Computed values

| Compound | Space group | System | Theory | Remark | Result | experimental value |
|---|---|---|---|---|---|---|
| triclinic Br6PdTe2 | P-1, #2 | pressure: 8 GPa | r2SCANh | - | computed Eg^dir 1.804 eV | - |
| CBr3F | Pnma | at 6 GPa | B1WC | - | computed Eg^dir 4.621 eV | - |
| YNiSb | F-43m | -1.6% biaxial strain in the (001) plane | PBEsol | - | computed Eg^dir 1.245 eV | - |
| TlC4O2F2 | P-1 | - | B3PW91 | - | computed Eg^dir 4.409 eV | - |
| monoclinic BiCs2S4Y | P2/m, #10 | - | PBE0 | - | computed Eg^dir 3.679 eV | - |
| rhombohedral Cd3HgS2Te2 | R3m, #160 | - | HSE06 | - | computed Eg^dir 0.490 eV; hole effective mass (harmonic mean over directions) 0.191 m0 | - |
| LaFBr2 | P63/mmc | - | DD-PBE0 | - | computed Eg^dir 6.012 eV | - |
| Na3SeH | Pm-3m | - | HSE06 | - | computed Eg^dir 4.017 eV | - |
| monoclinic C7H3F2N | P21/m, #11 | pressure: 2 GPa | rVV10 | - | computed Eg^dir 3.104 eV | - |
| Na2SnBrI3 | I4mm | at 3 GPa | HSE06 | - | computed Eg^dir 0.706 eV; hole effective mass (harmonic mean over directions) 0.067 m0 | - |
| monoclinic Ge2I6Sr | C2/m, #12 | biaxial ε∥ = -1%, (001) plane | B3LYP | - | computed Eg^dir 3.541 eV | - |
| Ti2Mn2Ni2GaAl | P-4m2 | - | HSE06 | - | computed Eg^dir 0.367 eV | - |
| tetragonal HfO6Pb2Ti | P4/mmm, #123 | - | TASK | - | computed Eg^dir 2.621 eV | - |
| hexagonal AgAl2AuO4 | P-6m2, #187 | - | r2SCAN | doubtful | computed Eg^dir 2.216 eV | - |
| cubic ILi6O5P | F-43m, #216 | (001) in-plane biaxial strain of +3%, no out-of-plane cell relaxation | HSE06 | - | computed Eg^dir 6.621 eV; strain energy 7.831 meV atom⁻¹; average of the two in-plane principal stresses (tension taken as positive) 3.830 GPa | - |
| monoclinic C4H4O2 | P21, #4 | biaxial ε∥ = +3%, (001) plane | evGW@r2SCAN | - | computed Eg^dir 8.069 eV | - |
| tetragonal phosphorus pentabromide | P4/nmm, #129 | - | HSE06+D3(BJ) | - | computed Eg^dir 0.759 eV | - |
| cubic carbon disulfide | Pa-3, #205 | pressure: 2 GPa | rVV10 | - | computed Eg^dir 2.758 eV | - |
| tetragonal ytterbium arsenate | I41/amd, #141 | - | r2SCAN | 4f levels left out | computed Eg^dir 4.629 eV | - |
| Sc2In2GaN5 | R3m | - | AM05 | - | computed Eg^dir 1.775 eV | - |
| Al2B2N3As | Imm2 | - | HSE06 | - | computed Eg^dir 2.085 eV | - |
| rhombohedral Ga2O6SnZn | R3, #146 | ε_[11-20] = +3%, uniaxial | DSH | - | computed Eg^dir 4.651 eV | - |
| orthorhombic GaInS3 | Cmc21, #36 | biaxial ε∥ = -2.4%, (010) plane | HSE06+D3(BJ) | - | computed Eg^dir 3.217 eV | unstrained GaInS3 (P61): band gap = 2.73 eV (imaging spectroscopic ellipsometry) |
| defect pyrochlore sodium tantalate | - | - | PBEsol | - | computed Eg^dir 3.095 eV | NaTaO3 (perovskite, Pnma): band gap = 4.0 eV (approximate) |
| tetragonal AgCa2CuF2S2 | P-4m2, #115 | - | GW (G₀W₀@PBE) | - | computed Eg^dir 2.179 eV; median energy of optical transitions 6.840 eV | - |
| monoclinic Ag2Al2S3Te | C2, #5 | ε_[001] = +1.6%, uniaxial | PBEsol | - | computed Eg^dir 1.453 eV | - |
| trigonal O6S2Zr | P-3m1, #164 | lattice fixed to that of ZrSe2O6 | rev-vdW-DF2 | - | computed Eg^dir 3.201 eV | - |
| monoclinic HgNa2SSe3Si | Cm, #8 | - | r2SCAN+D3(BJ) | - | computed Eg^dir 1.597 eV | - |
| Rb2LiAlH6 | Fm-3m | - | HSE06 | - | computed Eg^dir 3.790 eV; hole effective mass (harmonic mean over directions) 0.654 m0; median energy of optical transitions 7.979 eV | - |
| corundum-type indium oxide | - | uniaxial [1-100] strain of -4.5%, laterally clamped | HSE06 | - | computed Eg^dir 2.987 eV; hole effective mass (harmonic mean over directions) 1.271 m0; strain energy 26.85 meV atom⁻¹; uniaxial stress (tension positive) -15.02 GPa | unstrained In2O3 (cubic, Ia-3): band gap = 2.8 eV |
| Ba2Ca2Hg2AsPBi2 | Cm | - | HSE06 | - | computed Eg^dir 0.283 eV | - |
| orthorhombic Cd3STe2 | Imm2, #44 | biaxial ε∥ = -1%, (001) plane | HSE06 | - | computed Eg^dir 1.119 eV | - |